- Li₃(SO₄)Br (P4/nmm): r2SCAN meta-GGA formation energy -1.91 eV per atom
- NiAs-type PtSn: GGA-PBE formation energy -0.57 eV per atom [measured: formation enthalpy -117 kJ/mol (give or take 0.022, at 298 K, by direct calorimetry)]
- FeCo₃Ni₂ (Pmm2): GGA-PBE formation energy -0.01 eV per atom
- MgNiSb₂F₁₆ (P1̄): r2SCAN+rVV10 formation energy -2.47 eV per atom
- tetragonal BiOBr: HSE06+D3 formation energy -1.17 eV per atom [measured: formation enthalpy -297 kJ/mol, or -1.03 eV/atom]
- TiPtAl (P6₃/mmc): r2SCAN meta-GGA formation energy -0.98 eV per atom
- BeGa2Br4 (P212121): r2SCAN+rVV10 formation energy -0.77 eV per atom
- Na₄Mg₃Sb₂O₁₀ (P1̄): r2SCAN meta-GGA formation energy -2.19 eV per atom
- Sr₇Ni₅Ga₂O₂₀ (C2): r2SCAN+U formation energy -2.05 eV per atom
- Cu₅Sn₂S₇ (C2): r2SCAN meta-GGA formation energy -0.44 eV per atom
- Ca₂CuSi₂ (Cmcm): r2SCAN meta-GGA formation energy -0.49 eV per atom
- SnI₂ (R3̄m): rev-vdW-DF2 formation energy -0.52 eV per atom [measured: SnI2 (C2/m): formation enthalpy -34.7 kcal/mol (298 K)]
- cubic perovskite SrFeO₃: r2SCAN+U formation energy -2.24 eV per atom
- RaZnOSe (Cmcm): r2SCAN meta-GGA formation energy -1.91 eV per atom
- NaScTiO4 (Pnma): r2SCAN meta-GGA formation energy -3.23 eV per atom
- CaTbAl₄ (R3̄m): BEEF-vdW formation energy -0.43 eV per atom
- RbIrGe (P4/nmm): GGA-PBE formation energy -0.26 eV per atom
- La₃Mg₂Sb₃O₁₄ (R3̄m): r2SCAN meta-GGA formation energy -2.68 eV per atom
- Cs₂LaGaO₄ (I4̄): r2SCAN meta-GGA formation energy -2.34 eV per atom
- Th₂O₂NF (R3m): HSE06 hybrid DFT formation energy -3.48 eV per atom
- RbBa2Pt (P3m1): r2SCAN+rVV10 formation energy -0.47 eV per atom
- PtAl12 (Cmmm): r2SCAN meta-GGA formation energy -0.18 eV per atom
- CrB-type LaGa (Cmcm): GGA-PBE formation energy -0.59 eV per atom
- MnCu2Be (P4/mmm): r2SCAN meta-GGA formation energy -0.07 eV per atom